{"compound": "rhombohedral lithium cobalt phosphate (LiCoPO4)", "space_group": "R-3, #148", "method": "rev-vdW-DF2", "magnetic moment per atom [μB/atom]": 0.4, "experimental value": "LiCoPO4 (olivine, orthorhombic, Pnma): saturation moment per atom = 0.5143 μB (along b, pulsed-field magnetization)"}
{"compound": "rhombohedral Al5NP4", "space_group": "R3m, #160", "method": "PBE", "average volume per atom [A^3/atom]": 19}
{"compound": "trigonal AlIn2AsSb2", "space_group": "P3m1, #156", "system": "-1.6% (0001) biaxial strain", "method": "MACE-MPA-0 (machine-learned potential)", "E_strained − E_unstrained [meV atom⁻¹]": 4.485, "avg. in-plane stress (+ = tension) [GPa]": -1.438}
{"compound": "monoclinic Mo2W2S3Te5", "space_group": "Pm, #6", "system": "uniaxial strain ∥ [100]: +1.5%, transverse dimensions constant", "method": "LDA", "hole conductivity effective mass (directional harmonic mean) [m₀]": 1.808}
{"compound": "InAlSb2", "space_group": "P-4m2", "method": "PBE", "calculated energy gap [eV]": 0.3}
{"compound": "cubic Hf2SrBaO6", "space_group": "Fm-3m, #225", "method": "PBEsol", "remark": "doubtful", "hole conductivity effective mass (directional harmonic mean) [m₀]": 1.176}
{"compound": "orthorhombic Zr2PbCaO6", "space_group": "Amm2, #38", "method": "MACE-MPA-0 (machine-learned potential)", "lowest Γ-point phonon frequency excluding acoustic modes (imaginary reported as negative) [cm-1]": 21.39}
{"compound": "tetragonal LaMg7", "space_group": "P4/mmm, #123", "system": "+2% (001) biaxial strain", "method": "PBE+SOC", "Fermi-level density of states [states/eV per atom]": 0.565}